[PET-OMat-S (machine-learned potential)] AlCu (R-3m), +2.4% [0001] uniaxial strain: energy relative to the unstrained cell = 5.741 meV/atom, uniaxial stress, positive in tension = 5.278 GPa
[MEAM (force field)] Li (Fm-3m): bulk modulus = 13 GPa; vs experiment: Li (Im-3m): bulk modulus 11.1 GPa (polycrystal, 295 K, ultrasonic pulse-echo)
[PET-OMat-S (machine-learned potential)] Cs2AgSbBr6 (P4/mmm): energy of formation = -1.18 eV/atom
[PET-OMAD-S (machine-learned potential)] Bi3Sb (Pm): lowest optical phonon at the zone centre (negative if imaginary) = 30.40 cm⁻¹
[PET-OMat-S (machine-learned potential)] TaRu2Al (P4/mmm) (remark: without LO-TO splitting): top optical phonon = 351 cm-1
[DFT (PBEsol)] La2Ni4Zn3Ge3 (P6/mmm), biaxially strained by +2.4% in the (0001) plane: lattice constant a = 5.408 Å, lattice constant c = 7.784 Å, density = 7.806 g/cm³, mean distance to the nearest neighbour = 2.596 Å, shortest distance from Zn to its first shell of neighbours = 2.507 Å, longest distance from Zn to its first shell of neighbours = 2.704 Å
[DFT (PBEsol)] Pt3NiGeSi3 (Pm), +1% [001] uniaxial strain: volume = 14.5 Å³/atom
[DFT (PBE)] CrVO3 (R32), biaxially strained by +2% in the (0001) plane: volume = 10.0 Å³/atom
[HSE06@PBE] NaTaO3 (Cmcm): computed smallest direct gap = 5.684 eV; vs experiment: NaTaO3 (perovskite, Pnma): band gap 4.0 eV (powder, solid-state synthesis at 850 °C)
[DFT (r2SCAN)] CoFeNi2 (P4mm): volume = 10.9 Å³/atom
[DFT (PBEsol)] WNi2Al (Fm-3m), on the lattice of WRu2Al: density of states within about 0.2 eV of the Fermi level = 0.740 states/eV per atom, mean Fermi velocity = 3.466 10⁵ m/s, largest spin moment on one atom = 0.000 μB
[DFT (PBEsol)] β-MnO2, +0.75% [110] uniaxial strain: net moment = 0.00 μB/atom
[LDA+U] CrSO6 (P4mm): density of states within about 0.2 eV of the Fermi level = 0.187 states/eV per atom
[rev-vdW-DF2] geikielite (MgTiO3) (remark: doubtful): mean electron mass = 3.76 m_e
[LAK] CdHgZn2Te4 (P3m1): computed smallest direct gap = 0.912 eV
[HSEsol] WMo3S2Se6 (P3m1): computed band gap = 0.92 eV
[MEAM (force field)] hcp Y (P63/mmc), at 8 GPa: volume = 28.9 Å³/atom; vs experiment: Y (P63/mmc) at ambient pressure: volume 33.01 Å³/atom (diffraction)
[MACE-MPA-0 (machine-learned potential)] Sr2PtSO6 (I4/m): lowest optical phonon at the zone centre (negative if imaginary) = -69.39 cm⁻¹
[SevenNet-0 (machine-learned potential)] hcp Sc (P63/mmc): volume = 24.6 Å³/atom; vs experiment: volume 25.00 Å³/atom (diffraction)
[LAK] Pb2SnTiO6 (R3m): energy of formation = -2.21 eV/atom
[Vashishta (force field)] wurtzite InP (P63mc), pressurized to 1 GPa (remark: without LO-TO splitting): top optical phonon = 363 cm-1; vs experiment: InP (zinc blende, F-43m) at ambient pressure: highest zone-centre phonon 302 cm⁻¹ (confocal micro-Raman)
[r2SCAN+D3(BJ)] ordered In0.25Sc0.75N (P-6m2), [11-20], [0001] shear strain component = +1.5%: mean electron mass = 0.29 m_e
[PBEsol+D3(BJ)] ordered ZnS0.5Te0.5 (P63mc): lowest optical phonon at the zone centre (negative if imaginary) = 30.52 cm⁻¹
[DFT (PBEsol)] Hf3N4 (I-43d): lowest optical phonon at the zone centre (negative if imaginary) = 57.38 cm⁻¹, mean electronic relative permittivity = 6.532, long-wavelength refractive index (mean over directions) = 2.556, birefringence (extraordinary less ordinary index) = 0.000
[bond-order (force field)] hexagonal CdSe, (11-20)-plane biaxial strain: +1.6%, cell clamped out of plane: energy relative to the unstrained cell = 5.267 meV/atom, mean in-plane stress, positive in tension = 1.841 GPa
[rVV10] LaIrSi-type BaPtAs (remark: doubtful: it includes the strain energy of another functional's geometry): energy of formation = -0.98 eV/atom
[MACE-MPA-0 (machine-learned potential)] Ba2LaAg5Te6 (C2/m): shear modulus (Hill average) = 14.99 GPa, Young's modulus (Hill average) = 38.88 GPa
[DFT (PBEsol)] beta-tin-type InSb (I-4m2), biaxially strained by +0.8% in the (001) plane (remark: doubtful): energy relative to the unstrained cell = 1.207 meV/atom
[DFT (PBEsol)] ZrSiC2 (R3m): energy of formation = 0.03 eV/atom
[DFT (PBE)] Cu2NiAl (F-43m): lowest optical phonon at the zone centre (negative if imaginary) = 164.0 cm⁻¹
[PET-OMAD-S (machine-learned potential)] WNbSi4 (Cmmm): shear modulus (Hill average) = 137.5 GPa, Young's modulus (Hill average) = 331.3 GPa
[DFT (r2SCAN)] CdBrI, isolated sheet (remark: doubtful): electron affinity = 3.74 eV